DFT results

Crystal & Space group & Case & observed & Functional & Volume [Å³ per atom] \\
\hline
Cu2Te & C2/m & - & - & r2SCAN+D3(BJ) & 18.4 \\
ScZn2LiSe4 & I-42m, no. 121 & - & - & HSE06 hybrid DFT & 24.6 \\
MoSnS2Se2 & P3m1, no. 156 & - & - & r2SCAN+rVV10 & 22.0 \\
Bi2YLa & R-3m, no. 166 & ε_biax = -0.5% in the (10-10) plane & - & r2SCAN+SOC & 33.8 \\
Li2Ge2AsP & Pm & - & - & HSE06 hybrid DFT & 19.5 \\
β-Ga2O3 & C2/m & -2% biaxial strain in the (001) plane & unstrained Ga2O3 (C2/m): volume = 10.44 Å³/atom (273 K, diffraction) & r2SCAN meta-GGA & 10.2 \\
Mo2WTaP4 & Fmm2, no. 42 & - & - & r2SCAN+SOC & 14.8 \\
MgCsBr3 & P63/mmc, no. 194 & - & - & r2SCAN meta-GGA & 33.2 \\
AlInPdBa & R3m, no. 160 & - & - & rev-vdW-DF2 & 27.4 \\
AuBC4N4 & P-43m, no. 215 & - & - & MS2 & 18.3 \\
ZnNaKTe2 & I-4m2, no. 119 & - & - & r2SCAN meta-GGA & 31.5 \\
Pd2CoRhAs2 & P-4m2, no. 115 & - & - & r2SCAN+rVV10 & 14.5 \\